Calculated properties

HSE06 run on YLuO3 (space group R-3, #148) finished: a-axis length = 5.706 Å, cell parameter along the c axis = 14.99 Å, ρ = 7.349 g/cm^3, average nearest-neighbor distance ⟨d_NN⟩ = 2.202 Å, shortest nearest-neighbor distance = 2.196 Å
r²SCAN run on MgSc6SnN8 (space group P-42m, #111), C_N (next to 1 Mg and 3 Sc), 1-in-16 replacement finished: a-axis length = 4.907 Å, cell parameter along the c axis = 9.653 Å, average bond length at the dopant site (4 nearest neighbors) = 2.171 Å, ΔV/V (per-atom volumes) = 0.890 %
r²SCAN run on L12 TaCo3, Sn_Co, 1-in-24 replacement finished: a-axis length = 3.634 Å, average bond length at the dopant site (12 nearest neighbors) = 2.654 Å, ΔV/V (per-atom volumes) = 2.776 %
r²SCAN run on stannite Cu2CdSiTe4 finished: a-axis length = 6.150 Å, cell parameter along the c axis = 11.85 Å [experimental value: a = 6.101 Å (tetragonal)]
r²SCAN run on TaMn4Rh (space group F-43m, #216), Ti_Mn, 1-in-16 replacement finished: a-axis length = 6.676 Å, average bond length at the dopant site (6 nearest neighbors) = 2.431 Å, ΔV/V (per-atom volumes) = 1.861 %
r²SCAN run on LiZrRhSn (space group F-43m, #216), Co_Rh, 1-in-8 replacement finished: a-axis length = 6.421 Å, average bond length at the dopant site (8 nearest neighbors) = 2.731 Å, ΔV/V (per-atom volumes) = -0.965 %
r²SCAN run on BaAuSb (space group P63/mmc, #194), Cs_Ba, 1-in-8 replacement finished: a-axis length = 4.765 Å, cell parameter along the c axis = 9.710 Å, average bond length at the dopant site (12 nearest neighbors) = 3.725 Å, ΔV/V (per-atom volumes) = 1.576 %
r²SCAN run on MgCrPd6 (space group P4/mmm, #123) finished: a-axis length = 3.904 Å, cell parameter along the c axis = 7.846 Å
r²SCAN run on ZrS (space group P4/nmm, #129), Mg_Zr, 1-in-16 replacement finished: a-axis length = 3.617 Å, cell parameter along the c axis = 5.525 Å, average bond length at the dopant site (6 nearest neighbors) = 2.564 Å, ΔV/V (per-atom volumes) = 0.474 %
r²SCAN run on Sr3Al2P4 (space group C2/c, #15), Ti_Al, 12.5% Ti substitution finished: a-axis length = 13.19 Å, b-axis length = 10.20 Å, cell parameter along the c axis = 6.707 Å, average bond length at the dopant site (4 nearest neighbors) = 2.436 Å, ΔV/V (per-atom volumes) = 0.506 %
r²SCAN run on Al2S3, Sn substituting for Al (6-fold site) in a sheet, 1 in 8 finished: a-axis length = 3.661 Å, b-axis length = 5.965 Å, thickness d from the bottommost to the topmost atom = 6.948 Å, average bond length at the dopant site (6 nearest neighbors) = 2.667 Å, ΔA_atom/A_atom = 3.385 %
r²SCAN run on Cu2Al3 (space group P-3m1, #164), Pd_Cu, 1-in-12 replacement finished: a-axis length = 4.122 Å, cell parameter along the c axis = 4.983 Å, average bond length at the dopant site (11 nearest neighbors) = 2.636 Å, ΔV/V (per-atom volumes) = 0.933 %
r²SCAN run on CaSc4Ga5 (space group P4/mmm, #123) finished: a-axis length = 3.403 Å, cell parameter along the c axis = 16.94 Å, ρ = 4.813 g/cm^3, average nearest-neighbor distance ⟨d_NN⟩ = 2.913 Å, shortest nearest-neighbor distance = 2.873 Å
r²SCAN run on Au3In3Sn (space group R-3, #148), Bi_Sn, 1-in-4 replacement finished: a-axis length = 8.273 Å, cell parameter along the c axis = 17.36 Å, average bond length at the dopant site (6 nearest neighbors) = 3.029 Å, ΔV/V (per-atom volumes) = 1.273 %
r²SCAN run on RbAlSbH (space group R3m, #160) finished: a-axis length = 4.398 Å, cell parameter along the c axis = 19.79 Å
r²SCAN run on PtNi2Cu3Al6 (space group Fmm2, #42) finished: a-axis length = 5.899 Å, b-axis length = 5.919 Å, cell parameter along the c axis = 17.57 Å
PBEsol run on Pu2O2S (space group P-3m1, #164), N_S, 1-in-6 replacement finished: a-axis length = 3.792 Å, cell parameter along the c axis = 6.403 Å, average bond length at the dopant site (6 nearest neighbors) = 2.637 Å, ΔV/V (per-atom volumes) = -3.079 %
PBEsol run on WCrMn4 (space group F-43m), Fe substituting for W, 1 in 4 finished: a-axis length = 6.470 Å, average bond length at the dopant site (16 nearest neighbors) = 2.669 Å, ΔV/V (per-atom volumes) = -1.612 %
r²SCAN run on TaAs (space group I41md, #109), W_As, 10% W substitution finished: a-axis length = 3.514 Å, cell parameter along the c axis = 11.30 Å, average bond length at the dopant site (6 nearest neighbors) = 2.667 Å, ΔV/V (per-atom volumes) = 0.486 %
r²SCAN run on Mg2Zn2S3Te (space group Cm, #8), Al_Mg (next to 2 S and 2 Te), 12.5% Al substitution finished: a-axis length = 13.29 Å, b-axis length = 4.081 Å, cell parameter along the c axis = 7.000 Å, average bond length at the dopant site (4 nearest neighbors) = 2.437 Å, ΔV/V (per-atom volumes) = 0.192 %
r²SCAN run on Cu2CdO4 (space group I41/a, #88), Hg_Cd, 1-in-4 replacement finished: a-axis length = 5.676 Å, cell parameter along the c axis = 9.357 Å, average bond length at the dopant site (8 nearest neighbors) = 2.451 Å, ΔV/V (per-atom volumes) = 0.990 %
r²SCAN run on YZnSn2 (space group P4/nmm, #129) finished: a-axis length = 4.336 Å, cell parameter along the c axis = 9.893 Å, ρ = 6.995 g/cm^3, average nearest-neighbor distance ⟨d_NN⟩ = 2.947 Å, shortest nearest-neighbor distance = 2.787 Å
r²SCAN run on MgAu6 (space group P4/mmm, #123), Li_Au (8-fold site), 1-in-24 replacement finished: a-axis length = 4.001 Å, cell parameter along the c axis = 8.147 Å, average bond length at the dopant site (8 nearest neighbors) = 2.765 Å, ΔV/V (per-atom volumes) = -0.730 %
r²SCAN run on VRh2Ga (space group I4/mmm, #139) finished: a-axis length = 3.972 Å, cell parameter along the c axis = 6.886 Å, ρ = 9.982 g/cm^3, average nearest-neighbor distance ⟨d_NN⟩ = 2.628 Å, shortest nearest-neighbor distance = 2.628 Å
r²SCAN run on A15 Mo3Ge, Pd_Ge, 1-in-8 replacement finished: a-axis length = 4.939 Å, average bond length at the dopant site (12 nearest neighbors) = 2.775 Å, ΔV/V (per-atom volumes) = 0.290 %
r²SCAN run on MgSc2Hf (space group R-3m, #166) finished: a-axis length = 3.230 Å, cell parameter along the c axis = 31.48 Å
rev-vdW-DF2 run on GeSSe (space group P21/c, #14) finished: a-axis length = 6.182 Å, b-axis length = 8.364 Å, cell parameter along the c axis = 6.025 Å, ρ = 3.980 g/cm^3, average nearest-neighbor distance ⟨d_NN⟩ = 2.300 Å, lattice parameter β (conventional cell) = 100.3 degrees [experimental value: GeSSe (α): density 4 g/cm³]
r²SCAN run on WCo5 (space group Pm, #6) finished: a-axis length = 2.566 Å, b-axis length = 4.110 Å, cell parameter along the c axis = 6.685 Å, ρ = 11.48 g/cm^3, average nearest-neighbor distance ⟨d_NN⟩ = 2.446 Å, mean bond length at the W site for 12-fold coordination = 2.576 Å
r²SCAN run on InGaS2 (space group I4/mcm) finished: a-axis length = 7.891 Å, cell parameter along the c axis = 5.908 Å
HSE06 run on BaZnOS (space group P3m1, #156) finished: a-axis length = 4.022 Å, cell parameter along the c axis = 6.149 Å, ρ = 4.834 g/cm^3, average nearest-neighbor distance ⟨d_NN⟩ = 2.197 Å, shortest nearest-neighbor distance = 1.906 Å
HSE06 run on melilite-type Ba2CoSi2O7 finished: a-axis length = 8.234 Å, cell parameter along the c axis = 5.419 Å [experimental value: a = 8.171, c = 5.337 Å (293 K, diffraction)]
r²SCAN run on Sr2ZnIn2 (space group C2/m, #12), Ga_Zn, 1-in-6 replacement finished: a-axis length = 11.93 Å, b-axis length = 4.796 Å, cell parameter along the c axis = 12.01 Å, average bond length at the dopant site (4 nearest neighbors) = 2.876 Å, ΔV/V (per-atom volumes) = -0.078 %